Simulation summary

We ran DFT (PBE) on N$_{3}$Ti$_{2}$Zr (001) (space group Immm) (18.6 Å thick film) and found that its mean nearest-neighbour (NN) spacing is 2.121 Å, its height difference between the highest and lowest nuclei in the film is 16.97 Å and its shortest nearest-neighbor distance is 2.018 Å.

When NbPt$_{2}$ (010) (space group Immm) (4.0 Å thick film) is calculated with DFT (PBE), the workfunction is 5.41 eV.

We ran HSE06@PBE on GeO$_{4}$Sn (001) (space group I4$_{1}$/a) (10.7 Å thick film) and found that its conduction band minimum below the vacuum level is 6.15 eV.

We ran PBEsol+D3 on rocksalt AlN (001) (8.1 Å thick film) and found that its calculated E$_{g}$^dir is 3.560 eV. Experiment gives AlN (F-43m) a smallest direct gap of 5.93 eV (film, spectroscopic ellipsometry).

We ran DFT (PBEsol) on AsIn$_{2}$P (space group Cm) (-1.5% in-plane biaxial strain, (10$\bar{1}$0)-oriented (pseudocubic {211})) and found that its cell length a is 7.406 Å, its lattice constant b is 4.167 Å and its c-axis lattice parameter is 7.266 Å.

When the neutral Nb vacancy (6-fold site) in CN$_{5}$Nb$_{2}$Ta$_{4}$ (space group Pm) (pure-element reservoirs, 24-atom supercell) is calculated with DFT (PBE), the formation enthalpy is 5.93 eV.

We ran r2SCAN meta-GGA on the neutral Mg vacancy in spinel In$_{2}$MgO$_{4}$ (pure-element reservoirs, 28-atom supercell) and found that its formation enthalpy is 9.52 eV.

When Mg2Hg2TeSe3 (space group R3m) is calculated with DFT (PBEsol), the cell length a is 4.365 Å and the c-axis lattice parameter is 42.26 Å.

When MgCu2-type Al$_{2}$Sr is calculated with r2SCAN meta-GGA, the cell length a is 8.265 Å. In the lab, it shows a = 8.325 Å.

We ran DFT (PBE) on a neutral Se-on-Na antisite defect in NaSSbSe (space group R3m) (28 atoms/cell) and found that its calculated electronic gap between occupied and empty levels is 0.000 eV.

When GeSi (11$\bar{2}$0) (space group R$\bar{3}$m) (d$_{slab}$ = 4.0 Å, hydrogen termination) is calculated with DFT-LDA, the IP is 5.11 eV.

We ran DFT (PBE) on Al$_{4}$Ni$_{3}$ (001) (space group C2/m) (4.6 Å thick film) and found that its mean nearest-neighbour (NN) spacing is 2.374 Å, its height difference between the highest and lowest nuclei in the film is 2.959 Å and its shortest nearest-neighbor distance is 2.362 Å.

When AlN$_{4}$Sc$_{3}$ (010) (space group C2/m) (4.6 Å thick film) is calculated with optB88-vdW (remark: doubtful: it includes the strain energy of another functional's geometry), the surface energy is 3.25 J m-2.

When IrSn$_{4}$ (110) (space group Ccce) (5.6 Å thick film) is calculated with DFT (PBE), the workfunction is 4.26 eV.

We ran SCAN on a sheet of BiSbSe2Te (space group R3m) (1 layer) and found that its conduction band minimum below the vacuum level is 4.73 eV.

We ran revPBE on Ba$_{2}$O$_{6}$SnZr (space group P4/mmm) and found that its mean atomic volume is 15.1 Å^3/atom.

We ran DFT (PBE) on Sc$_{2}$V (11$\bar{2}$0) (space group P$\bar{6}$m2) (7.0 Å thick film) and found that its workfunction is 3.09 eV.

We ran DFT-LDA on Ge2SSe (space group P21/m) and found that its directionally averaged hole effective mass (harmonic mean) is 0.442 mₑ.

When a sheet of GeSb2Se2Te2 is calculated with HSEsol (remark: doubtful), the IP is 6.28 eV.

We ran PET-OMat-S (machine-learned potential) on CNNb$_{2}$ (space group R$\bar{3}$m) and found that its mean atomic volume is 11.3 Å^3/atom.

We ran PBE+D3(BJ) on a 2D slab of SbScSeTe$_{2}$ (space group R3m) (1 ML) and found that its mean nearest-neighbour (NN) spacing is 2.883 Å, its vertical distance between the top and bottom atoms is 6.892 Å and its cell length a is 4.071 Å.

We ran revPBE on 4H-Ge (0001) (d$_{slab}$ = 13.4 Å, hydrogen termination) and found that its IP is 4.31 eV.

When C$_{5}$Hf$_{2}$NbTa$_{2}$ (space group Imm2) is calculated with PET-MAD-S 1.6 (machine-learned potential), the formation energy per atom is -0.90 eV atom⁻¹.

When monoclinic Ga$_{2}$O$_{3}$ (100) (12.1 Å thick film) is calculated with PBE+D4 (remark: doubtful: it includes the strain energy of another functional's geometry), the surface energy is 0.87 J m-2.

When Ge$_{5}$Si$_{3}$ (space group P$\bar{4}$3m) is calculated with DFT (PBEsol), the G$_{Hill}$ is 54.20 GPa, the modulus of elasticity (Hill average) is 132.1 GPa, the mixing energy relative to Si and Ge in the Fd$\bar{3}$m structure is 20.66 meV per atom, the Poisson's ratio ν$_{H}$ in the Hill approximation is 0.219, the Vickers hardness predicted by an empirical model is 8.184 GPa and the longitudinal sound velocity v$_{l}$ (polycrystalline) is 5.948 km/s.

We ran HSE06@PBE on a 2D slab of tetragonal BiLaOS$_{2}$ (layer count 2) and found that its conduction band minimum below the vacuum level is 4.40 eV.

When orpiment (As$_{2}$S$_{3}$) (space group P2$_{1}$/c) is calculated with r2SCAN+D3(BJ), the calculated VBM–CBM gap is 2.14 eV. When it is measured, the band gap is 2.7 eV (monoclinic alpha (orpiment), optical absorption).

We ran DFT (PBE) on Se-site Cl (site 2 of 4) in SSeW (space group P3m1) (substitution level 1/12) and found that its calculated largest gap near E$_{F}$ is 0.529 eV and its calculated electronic gap between occupied and empty levels is 0.000 eV. In experiments on SSeW (P3m1), the optical gap is 1.84 eV (film, 1 layer, photoluminescence band centre).

When CoFe$_{2}$Pd (110) (space group P4/mmm) (5.8 Å thick film) is calculated with DFT (PBE), the surface energy is 1.96 J m-2.

We ran r2SCAN+rVV10 on the neutral O vacancy (site 5 of 6) in La$_{3}$O$_{6}$Y (space group P3m1) (pure-element reservoirs, 40-atom supercell) and found that its formation enthalpy is 6.95 eV.

When AlCoRuTa (110) (space group P4mm) (8.8 Å thick film) is calculated with revPBE, the workfunction is 4.46 eV.

We ran DFT-LDA on Au (001) (space group I4/mmm) (5.7 Å thick film) (remark: doubtful: it includes the strain energy of another functional's geometry) and found that its surface energy is 1.61 J m-2. As measured, Au (Fm-3m) has a mean surface energy of 1.41 J/m² (at melting point, in vacuum, zero creep).